Computed values

Task: estimate the DFT (PBEsol) result for Ag3CuBr8 (R-3m, rhombohedral) (at 2 GPa).
Answer: optical reflectance for 589 nm light 29.20 %, refractive index at 589 nm 1.270, Im(ñ) at 589 nm 1.422, refractive index at 193 nm 2.345 and Im(ñ) at 193 nm 1.088

Task: estimate the DFT (r2SCAN) result for K2NaLiPbO4 (Cm).
Answer: lattice constant a 13.05 Å, cell parameter along the b axis 3.455 Å, lattice constant c 6.504 Å, density ρ 4.641 g/cm³, mean distance to the closest neighbouring atom 2.191 Å and lattice angle β of the conventional cell 112.3 °

Task: estimate the optB86b-vdW result for PuIn2 (Cmmm, orthorhombic) (remark: not the ground state; doubtful: it includes the strain energy of another functional's geometry).
Answer: formation enthalpy -0.26 eV per atom

Task: estimate the PET-MAD-S 1.6 (machine-learned potential) result for BaGaSiF (P4/nmm, tetragonal).
Answer: bulk modulus 52 GPa

Q: What does SevenNet-0+D3(BJ) (machine-learned potential) give for xenon(II) chloride (I4/mmm, tetragonal) (remark: doubtful: it relaxed to a cell whose proportions differ from the given one's by over 8%)?
A: The C11 is 19.15 GPa, the C12 is 20.22 GPa, the C13 is 10.35 GPa, the C33 is 25.07 GPa and the C44 is 5.82 GPa.

Task: estimate the BEEF-vdW result for BaMgO2 (P4/nmm) (remark: doubtful).
Answer: reciprocal of the direction-averaged inverse hole effective mass 1.548 mₑ

Task: estimate the DFT (r2SCAN) result for CaTiGe2O7 (C2, monoclinic).
Answer: V/N 12.4 Å^3/atom

Q: What does DFT (r2SCAN) give for Sc2InS (R-3m, rhombohedral)?
A: The lattice constant a is 3.572 Å, the lattice constant c is 22.68 Å, the density ρ is 4.708 g/cm³ and the mean distance to the closest neighbouring atom is 2.679 Å.

Task: estimate the DFT (LDA) result for C2H8N6NiS2 (P21/c, monoclinic) (at 4 GPa) (remark: doubtful).
Answer: reciprocal of the direction-averaged inverse hole effective mass 3.949 mₑ

Task: estimate the DFT (r2SCAN) result for Ca2TiRh3 (R-3m, rhombohedral).
Answer: lattice constant a 5.699 Å, lattice constant c 11.68 Å, density ρ 6.621 g/cm³, mean distance to the closest neighbouring atom 2.674 Å, shortest Rh nearest-neighbour distance 2.549 Å and maximum distance from Rh to its first-shell neighbors 3.210 Å

Task: estimate the MACE-MPA-0 (machine-learned potential) result for Ti4Ag3AuHg8 (I4/mmm) (remark: without LO-TO splitting).
Answer: top zone-centre optical mode 170 1/cm

Task: estimate the DFT (PBEsol) result for HfRh (P4/mmm, tetragonal).
Answer: mean density of states in a window of roughly ±0.2 eV centred on EF 0.948 states/eV per atom and mean Fermi velocity ⟨vF⟩ 5.083 10⁵ m/s

Q: What does vdW-DF-cx give for InAlSe3 (Cmc21) (remark: doubtful)?
A: The reciprocal of the direction-averaged inverse hole effective mass is 0.757 mₑ.

Task: estimate the MN12-SX result for ScAgV2O7 (C2, monoclinic) (-2.4% uniaxial strain along [100]).
Answer: calculated bandgap energy 3.42 eV

Q: What does SevenNet-l3i5 (machine-learned potential) give for MnPtGe (P63/mmc)?
A: The V/N is 15.3 Å^3/atom.

Q: What does DFT (r2SCAN) give for Nb5B6 (Cmmm) (+0.5% uniaxial strain along [010])?
A: The lattice constant a is 3.152 Å, the cell parameter along the b axis is 22.91 Å, the lattice constant c is 3.299 Å, the density ρ is 7.381 g/cm³, the mean distance to the closest neighbouring atom is 2.100 Å and the shortest B nearest-neighbour distance is 1.815 Å.

Task: estimate the DFT (PBEsol) result for Zr8Ir5RhPd2 (Cm, monoclinic).
Answer: V/N 18.0 Å^3/atom

Task: estimate the DFT (PBEsol) result for ordered Hf0.5Ti0.5TaO4 (P2/m, monoclinic) (at 7.5 GPa).
Answer: mean density of states in a window of roughly ±0.4 eV centred on EF 0.400 states/eV per atom, spin polarisation in the vicinity of the Fermi level 32.32 % and largest on-site spin moment 0.656 Bohr magnetons

Task: estimate the SCAN result for Al3B2As5 (I-4m2).
Answer: reciprocal of the direction-averaged inverse hole effective mass 0.281 mₑ

Task: estimate the TM result for NbVBr6 (Fm-3m, cubic) (at 2 GPa).
Answer: mean density of states in a window of roughly ±0.2 eV centred on EF 0.568 states/eV per atom, spin polarisation in the vicinity of the Fermi level -70.31 % and largest on-site spin moment 2.412 Bohr magnetons

Task: estimate the DFT (r2SCAN) result for beta-trilithium tantalate (+1% uniaxial strain along [001]).
Answer: V/N 9.3 Å^3/atom
When unstrained Li3TaO4 (C2/c) is measured, the volume is 9.43 Å³/atom (293 K, diffraction).

Task: estimate the hybrid DFT (HSE06) result for NbCr3Al2C2 (P3m1).
Answer: V/N 11.6 Å^3/atom

Q: What does r2SCAN+D3(BJ) give for C12H6N2O2S2 (P21/c) (at 4 GPa) (remark: doubtful)?
A: The reciprocal of the direction-averaged inverse hole effective mass is 2.595 mₑ.

Q: What does DFT (PBEsol) give for ordered Mg0.25Cd0.75S0.5Se0.5 (R3m, rhombohedral) (remark: without LO-TO splitting)?
A: The top zone-centre optical mode is 313 1/cm.